{"formula": "GeTiO4", "sg": "F-43m", "xc": "PBEsol", "static permittivity": 5.1}
{"formula": "LiCuCl2", "sg": "P3m1", "xc": "PBE", "static permittivity": 6.2}
{"formula": "cubic strontium fluoride", "xc": "PBE", "static permittivity": 7.6, "observed": "static permittivity = 6.46 (at 300 K, by the method of substitution, on single crystals)"}
{"formula": "Ba2CaMoO6", "sg": "I4/m", "xc": "PBEsol", "static permittivity": 30.6}
{"formula": "ScAlP2", "sg": "P3m1", "case": "at 1 GPa", "xc": "PBE", "static permittivity": 12.5}
{"formula": "thorianite (thorium dioxide)", "case": "(001)-plane biaxial strain: -1%", "xc": "r2SCAN", "static permittivity": 19.6, "observed": "unstrained ThO2 (Fm-3m): static permittivity = 18.9 (298 K, at 300 kHz)"}
{"formula": "4H-silicon carbide", "case": "under biaxial strain of +4.5% in the (0001) plane, other dimensions fixed", "xc": "PBE", "static permittivity": 11.1, "observed": "unstrained SiC (4H, P63mc): static permittivity = 9.7 (300 K)"}
{"formula": "berlinite (AlPO4)", "sg": "P3121", "case": "on the lattice of GaPO4", "xc": "PBEsol", "static permittivity": 4.7, "observed": "AlPO4 (P3121): static permittivity = 4.6 (single crystal, along a, clamped (constant strain))"}
{"formula": "argutite (germanium dioxide)", "xc": "LDA", "static permittivity": 12.9, "observed": "static permittivity = 14.5 (single crystal, in the basal plane, infrared reflectance)"}
{"formula": "zinc blende aluminum arsenide", "case": "under +3% shear between [001] and [110]", "xc": "PBE", "static permittivity": 11.6, "observed": "unstrained AlAs (zincblende, F-43m): static permittivity = 10.1 (300 K)"}
{"formula": "Cd4GeSiO8", "sg": "P3m1", "xc": "PBEsol", "remark": "doubtful", "static permittivity": 10.5}
{"formula": "SrBi2O6", "sg": "P-31m", "case": "uniaxial strain ∥ [0001]: -3%", "xc": "PBEsol", "static permittivity": 11.6}
{"formula": "lanthanum fluoride", "sg": "Pm-3m", "xc": "PBE", "static permittivity": 7.3, "observed": "LaF3 (hexagonal, P-3c1): static permittivity = 13"}
{"formula": "InAl3P2As2", "sg": "Pmm2", "xc": "PBEsol", "remark": "doubtful", "static permittivity": 12.0}
{"formula": "Na4HgP2", "sg": "R-3m", "xc": "PBEsol", "remark": "doubtful", "static permittivity": 9.8}
{"formula": "elpasolite CLYC", "case": "pressure: 1.5 GPa", "xc": "PBE", "static permittivity": 9.5}